First-principles data

## Nb7Co6 μ phase, uniaxially strained by +2% along [1-100]
DFT (PBEsol) results
D(E) averaged from about 0.4 eV below to about 0.4 eV above E_F: 1.076 states/eV per atom
elastic strain energy: 4.787 meV/atom
uniaxial stress (tension positive): 5.954 GPa

## Fe4CoPd2Ni in I4/mmm, -1.2% (001) biaxial strain
DFT-LDA results
magnetization M: 1.59 μB/atom

## ZrNbGe in P4/nmm
MACE-MPA-0 (machine-learned potential) results
C44: 87.79 GPa
Poisson's ratio ν_H in the Hill approximation: 0.325

## HgCu5 in P-62m
hybrid DFT (HSE06) results
average volume per atom: 13.5 Å^3/atom

## bronze-phase titanium dioxide, uniaxially strained by +1% along [100]
DFT (r2SCAN) results
d_max from O to its first coordination shell: 2.124 Å
mean transverse normal strain: -0.310 %

## Li2BaCrO4 in I-42m, spiral magnetic structure, 90° turn angle
DFT-LDA results
largest on-site spin moment: 1.666 Bohr magnetons
ΔE relative to the FM-initialised state: -1.560 meV per Cr atom

## CO2 in Pbcn, -0.75% biaxial strain in the (100) plane
HSE06+D3 results
d_max from C to its first coordination shell: 1.162 Å

## C6H9N5Pd in P-1, pressure: 4 GPa
HSE06+D3(BJ) results
remark: doubtful
hole eff. mass (directional harmonic avg.): 2.536 m_0

## A15 Mo3Pt in Pm-3n, -2% (001) biaxial strain
DFT (PBEsol) results
D(E) averaged from about 0.2 eV below to about 0.2 eV above E_F: 0.958 states/eV per atom
elastic strain energy: 23.40 meV/atom
mean biaxial stress (tension positive): -12.67 GPa

## In2B3N5 in I-4m2, pressure: 2 GPa
DFT (r2SCAN) results
unit cell dimension a: 2.845 Å
unit cell dimension c: 22.30 Å
density ρ: 6.113 g/cm^3
mean nearest-neighbour distance: 1.771 Å
minimum distance from In to its nearest neighbors: 2.067 Å
d_max from In to its first coordination shell: 2.103 Å

## Pb2AlTaO6 in P4/mmm
SevenNet-l3i5 (machine-learned potential) results
polycrystalline shear modulus in the Voigt-Reuss-Hill approximation: 95.13 GPa
polycrystalline Young's modulus (Hill): 240.8 GPa
C11: 313.1 GPa
C12: 104.1 GPa
C13: 112.3 GPa
C33: 259.7 GPa

## V5Ir in Cmmm
DFT (PBEsol) results
heat of formation: -0.30 eV atom⁻¹

## C5FeO5 in C2/c
r2SCAN+rVV10 results
average volume per atom: 14.7 Å^3/atom
experimental value: volume 16.01 Å³/atom (diffraction)

## GeSi8C in R3m, -1.5% uniaxial strain along [11-20]
DFT (r2SCAN) results
unit cell dimension a: 3.727 Å
unit cell dimension c: 45.93 Å
density ρ: 2.817 g/cm^3
mean nearest-neighbour distance: 2.210 Å
minimum distance from C to its nearest neighbors: 1.903 Å
d_max from C to its first coordination shell: 1.903 Å

## Fe2CoMn3 in P2/m
optPBE-vdW results
remark: not the ground state; doubtful
heat of formation: 0.04 eV atom⁻¹

## Zr4TiMg5 in P4/mmm, ε_biax = +2% in the (001) plane, all other strains zero
HSE12 results
calculated energy band gap: 0.00 eV

## Sn4SiCGe4 in P1, -1% (001) biaxial strain
optPBE-vdW results
average volume per atom: 24.7 Å^3/atom

## PbSiCSn in Pmm2
hybrid DFT (HSE06) results
D(E) averaged from about 0.2 eV below to about 0.2 eV above E_F: 0.221 states/eV per atom

## RaP2O6 in P-31m
PET-MAD-S 1.6 (machine-learned potential) results
average volume per atom: 12.3 Å^3/atom

## Cd2Zn5S7 in R3m
DFT (r2SCAN) results
calculated energy band gap: 2.00 eV

## W3MoO12 in I4mm, ε_biax = +2% in the (110) plane, all other strains zero
hybrid DFT (HSE06) results
mean nearest-neighbour distance: 1.812 Å
minimum distance from O to its nearest neighbors: 1.692 Å
d_max from O to its first coordination shell: 1.912 Å

## YTaN2O in Ima2
DFT (PBEsol) results
remark: without LO-TO splitting
top zone-centre optical mode: 913 cm⁻¹

## GdOH in R-3m, -1.5% (0001) biaxial strain
hybrid DFT (HSE06) results
m_e*: 0.68 m_0

## Cs4MgAs2 in R-3m
hybrid DFT (HSE06) results
average volume per atom: 49.3 Å^3/atom

## C13H11Br2N2Sb in Cm, -1% biaxial strain in the (001) plane
DFT (r2SCAN) results
remark: doubtful: the cell may not be fully relaxed
m_e*: 3.47 m_0

## bcc niobium, ε_biax = +1.6% in the (110) plane, all other strains zero
AM05 results
D(E) averaged from about 0.2 eV below to about 0.2 eV above E_F: 1.611 states/eV per atom
average Fermi velocity: 5.309 10⁵ m/s

## CH7N7O4 in Pc, pressure: 4.5 GPa
DFT-LDA results
calculated minimum vertical band gap: 1.756 eV

## Hg4ZnSeTe4 in I-4m2, +2% (001) biaxial strain
PET-OMAD-S (machine-learned potential) results
elastic strain energy: 2.935 meV/atom
mean biaxial stress (tension positive): 0.713 GPa

## Hf2IrAl5 in C2/m, lattice fixed to that of Ti2IrAl5
HSE03 results
calculated energy band gap: 0.00 eV

## monoclinic zirconia, sheared by +3% between the [010] and [100] axes
G0W0+BSE results
binding energy of the lowest Q = 0 exciton: 0.479 eV
first bright exciton energy E_X: 4.879 eV
refractive index at λ = 589 nm from the Bethe–Salpeter equation: 2.291
experimental value: unstrained ZrO2 (baddeleyite, P21/c): refractive index 2.19 (mineral, biaxial)

## Ru2PtAgAl6 in Amm2
DFT (PBEsol) results
heat of formation: -0.59 eV atom⁻¹

## CdBH5 in C2/c, ε_biax = -1.5% in the (001) plane, all other strains zero
hybrid DFT (HSE06) results
mean nearest-neighbour distance: 1.401 Å
minimum distance from Cd to its nearest neighbors: 1.836 Å
d_max from Cd to its first coordination shell: 1.836 Å